Simulation summary

Within PBE, La4Ir3 (I-43d, no. 220) is found to have a magnetic moment of 0.00 μB/atom.
Within r²SCAN, ZrFe2Ir5 (I4/mmm) is found to have a V/N of 14.4 Å3/atom.
Within r²SCAN, LiB3F10 (P1, no. 1) is found to have a V/N of 12.0 Å3/atom.
NaMn2ScO6 (Pmmn, no. 59) was studied in r²SCAN, where its calculated band-gap energy equals 1.70 eV.
Within r2SCAN+rVV10, Rb2Ag2ZrS4 (C222, no. 21) is found to have a calculated band-gap energy of 2.37 eV.
Within r2SCAN+U+rVV10, Rb2AgFeCl6 (I4/mmm) is found to have a formation energy from the elements of -1.51 eV per atom.
Within r2SCAN+rVV10, (H3O)F (Pnma, no. 62) is found to have a V/N of 7.3 Å3/atom. Measurements on it find a volume of 8.03 Å³/atom (diffraction).
Y3PdAl3Si2 (P-62m, no. 189) was studied in r²SCAN, where its V/N equals 19.4 Å3/atom.
Mg2HgF6 (C2/m, no. 12) was studied in HSE06, where its formation energy with respect to competing phases equals 18 meV per atom.
CsV3Bi4Te (P6/mmm, no. 191) was studied in r²SCAN, where its V/N equals 30.6 Å3/atom.
Within PBE, KBH4 (P4/nmm, no. 129) is found to have a V/N of 12.1 Å3/atom. Experimentally, KBH4 (P42/nmc) has a volume of 12.01 Å³/atom (diffraction).
Within r2SCAN+rVV10, CrRhO3 (R3c, no. 161) is found to have a density ρ of 6.71 g/cm³ and a cohesive energy of the solid of 5.33 eV per atom.